Ba5Si3 (P4/ncc): calculated and measured properties

### Lattice constant c
| source | value | notes |
|---|---|---|
| PBE | 16.69 Å | calculated |
| r²SCAN | 16.53 Å | calculated |
| expt. | 16.535 Å | diffraction |
| expt. | 16.45 Å | 298 K, diffraction |